DFT results

At the DFT (LDA) level, a sheet of HfVS3Se shows a mean density of states in a window of roughly ±0.2 eV centred on E_F of 0.602 states/eV per atom, an electron spin polarization in an energy window around E_F of 18.51 % and a largest single-site spin moment (m_max) of 0.328 Bohr magnetons.

At the DFT-r2SCAN level, strontium manganese silicide (SrMnSi) (P4/nmm) (on the lattice of CaMnSi) shows a mean density of states in a window of roughly ±0.2 eV centred on E_F of 0.820 states/eV per atom, an electron spin polarization in an energy window around E_F of -50.58 % and a largest single-site spin moment (m_max) of 2.419 Bohr magnetons.

According to PET-MAD-S 1.6+D3(BJ) (machine-learned potential), TiSi2O6 (C222) (+2.4% biaxial strain in the (100) plane) has a V/N of 15.8 A^3/atom.

According to revPBE, the Ta-Co-Cu compound Ta4Co7Cu (C2/m) has a V/N of 13.0 A^3/atom.

At the SevenNet-l3i5 (machine-learned potential) level, vanadium copper oxide (VCuO2) (P63/mmc) (at 3 GPa) shows a V/N of 11.4 A^3/atom.

At the DFT-r2SCAN level, rock salt titanium nitride shows a mean density of states in a window of roughly ±0.2 eV centred on E_F of 0.407 states/eV per atom and a mean magnitude of the group velocity on the Fermi surface of 7.350 10⁵ m/s.

According to DFT-PBEsol, strontium copper cobalt oxide (Sr2CuCoO6) (P4/mmm) (-2% uniaxial strain along [100]) has a mean density of states in a window of roughly ±0.2 eV centred on E_F of 0.660 states/eV per atom, an electron spin polarization in an energy window around E_F of -61.68 %, a largest single-site spin moment (m_max) of 1.838 Bohr magnetons, an elastic strain energy of 2.429 meV per atom and a uniaxial stress σ (positive in tension) of -3.540 GPa.

According to HSE06@PBE, ordered Al0.75Ga0.25N (Pm-3m) (at 16 GPa) has a calculated minimum direct energy gap of 3.781 eV. Experimentally, Al0.75Ga0.25N (alloy, wurtzite, P63mc) has a band gap of 5.25 eV (film, 300 K, deep-UV photoluminescence).

At the DFT-PBEsol level, ordered AlP0.5As0.5 (R3m) shows an E_form of -0.50 eV atom⁻¹.

According to GFN1-xTB (tight binding), SnSi5 (C2/m) has a wavenumber of the lowest-lying optical phonon at the Brillouin zone centre (negative if imaginary) of 34.12 cm^-1.

According to SevenNet-0 (machine-learned potential), InAl2PAs2 (I-4m2) (at 0.5 GPa) has a V/N of 24.1 A^3/atom.

According to DFT-PBE, an isolated sheet of aluminum nitride (-0.8% biaxial strain in its plane) has an electron affinity of 2.37 eV.

At the DFT-PBE level, Ga3Al2InN3P3 (P31m) (+3% biaxial strain in the (11-20) plane) shows a calculated band-gap energy of 0.00 eV.

According to DFT-PBE, indium gold selenide (In3Au5Se4) (C2/m) has a V/N of 27.2 A^3/atom.

According to vdW-DF-cx, ordered Mg0.5Hg0.5S (R3m) has an E_form of -0.96 eV atom⁻¹.

According to DFT-PBE, titanium mercury carbide (Ti2HgC2) (P4mm) has a V/N of 17.2 A^3/atom.